crystal & symmetry & case & functional & remark & result & experiment \\
\hline
MgZnO2 & #156 & - & DFT (r2SCAN) & - & density 4.28 g/cm^3; formation energy ΔEcp relative to the most competing phases 56 meV/atom; cohesive energy 4.46 eV per atom & - \\
SrCa3Al2Ge2O12 & #160 & (11-23) slab & r²SCAN+rVV10 & - & surface energy per unit area 1.36 J m⁻² & - \\
tungsten(VI) oxide (WO3) & #9 & - & PBE0 & - & mean atomic volume 16.8 A^3/atom & WO3 (P21/c): volume = 13.22 Å³/atom (diffraction) \\
BaYAlTiO6 & #8 & - & HSEsol & - & computed energy gap 3.72 eV & - \\
HfMn2Co4Si & #123 & - & DFT (r2SCAN) & - & density 9.34 g/cm^3; formation energy ΔEcp relative to the most competing phases 58 meV/atom; cohesive energy 4.91 eV per atom; electronic density of states at the Fermi level N(EF) 0.27 per eV per atom & - \\
hexagonal vanadium diboride & - & - & phonons alone in PBEsol, at 300 K & - & electron MFP at 300 K 10.1 nm & - \\
Dy2Mn2BeB7 & #26 & - & r²SCAN, harmonic & - & min ω_opt(Γ) (r2SCAN, < 0 if imaginary) 112 1/cm; highest optical phonon frequency at the Gamma point calculated with r2SCAN without LO/TO splitting 883 1/cm; minimum r2SCAN phonon frequency at cell-doubling zone-boundary points (negative if imaginary) 68 1/cm; phonon ω_min (r2SCAN, negative if imaginary, else 0) 0 1/cm; upper limit of the r2SCAN phonon spectrum 887 1/cm; phonon DOS centroid (r2SCAN) 464 1/cm & - \\
Pt4SnS6 & #166 & (0001) slab & r²SCAN+rVV10 & - & surface energy per unit area 0.33 J m⁻² & - \\
Na4ScAs & #129 & - & DFT (r2SCAN) & - & formation energy from the elements -0.47 eV per atom & - \\
CuBe2 & #227 & - & DFT (r2SCAN) & - & formation energy from the elements -0.15 eV per atom & - \\
SrAg6Al4Ge2O12 & #8 & - & DFT (r2SCAN) & - & density 6.18 g/cm^3; formation energy ΔEcp relative to the most competing phases 92 meV/atom; cohesive energy 5.01 eV per atom; electronic density of states at the Fermi level N(EF) 0.05 per eV per atom & - \\
HgGa2 & #164 & (0001) slab & r²SCAN+rVV10 & perhaps lowered by a distortion & surface energy per unit area 0.59 J m⁻² & - \\
ZnB2S4 & #82 & - & G0W0 from r²SCAN & - & G0W0 Fermi surface complexity factor for holes 2.4; G0W0 hole effective mass along the lightest direction 0.99 m₀; one-shot GW effective mass of holes in the heaviest direction 1.01 m₀; assured hole complexity factor (G0W0) 2.2; assured m*_DOS,h (G₀W₀) 1.62 m₀ & - \\
LiZnAlP2 & I212121 & - & r²SCANh & - & computed energy gap 2.07 eV & - \\
Ti3VMoC5 & R3m & - & phonons alone in r²SCAN, at 300 K & - & r2SCAN electron mean free path at 300 K 3.6 nm & - \\
Zr2CoNiGeSb & #24 & - & DFT (r2SCAN) & - & formation energy from the elements -0.79 eV per atom & - \\